Simulation summary

* NaHg2AlO4 (space group P2/c): r2SCAN meta-GGA mean atomic volume 16 Å³ per atom
* K2 S8 Sc4 Sn1 (space group No. 12): r²SCAN+rVV10 mean atomic volume 23 Å³ per atom
* Ir1 Y3 (space group No. 62): r2SCAN meta-GGA mean atomic volume 27 Å³ per atom
* N8 Ni3 S8 Zr8 (space group No. 166): r2SCAN meta-GGA mean atomic volume 15 Å³ per atom
* cadmium metastannate (CdSnO3) (space group No. 62): r2SCAN meta-GGA mean atomic volume 12 Å³ per atom
* Al1 Fe1 Th1 (space group No. 189): r2SCAN meta-GGA mean atomic volume 20 Å³ per atom
* F20 H7 N4 Na1 Sc8 (space group No. 6): r2SCAN meta-GGA mean atomic volume 12 Å³ per atom
* SrSn3O4 (space group P-62c): r2SCAN meta-GGA mean atomic volume 18 Å³ per atom
* F2 O2 Te1 (space group No. 14): r²SCAN+D4 mean atomic volume 13 Å³ per atom
* Cu3 N12 Zr8 (space group No. 166): GGA-PBEsol mean atomic volume 14 Å³ per atom
* N3 Sb12 Te1 V1 Zr19 (space group No. 149): r2SCAN meta-GGA mean atomic volume 21 Å³ per atom
* tetragonal triiron boride (space group No. 82): r2SCAN meta-GGA mean atomic volume 10 Å³ per atom
* As4 Sr3 Te3 (space group No. 13): r²SCAN+rVV10 mean atomic volume 32 Å³ per atom
* As4 Rb4 Si1 Ti1 (space group No. 23): r²SCAN+rVV10 mean atomic volume 32 Å³ per atom
* N11 Ti9 (space group No. 123): r2SCAN meta-GGA mean atomic volume 10 Å³ per atom
* La2 O2 Te2 Zn1 (space group No. 137): r2SCAN meta-GGA mean atomic volume 24 Å³ per atom
* Bi2 C6 Zr7 (space group No. 164): r2SCAN meta-GGA mean atomic volume 16 Å³ per atom
* stibnite-type bismuth(III) sulfide: r²SCAN+rVV10 mean atomic volume 25 Å³ per atom; vs measured: volume 25.11 Å³/atom (diffraction)
* Al10 Fe1 Mo9 O30 (space group No. 1): r²SCAN+U mean atomic volume 12 Å³ per atom
* Ag4 Mg1 Ni3 O8 (space group No. 166): r2SCAN meta-GGA mean atomic volume 11 Å³ per atom
* As1 Ga1 O3 (space group No. 15): r²SCAN+rVV10 mean atomic volume 12 Å³ per atom
* C15 Li1 Nb10 S6 Ta6 Ti2 (space group No. 157): r2SCAN meta-GGA mean atomic volume 13 Å³ per atom
* Ag2 Gd1 Ir2 Li1 O24 S6 (space group No. 9): r2SCAN meta-GGA mean atomic volume 12 Å³ per atom
* RuP4O11 (space group P-1): r²SCAN+rVV10 mean atomic volume 12 Å³ per atom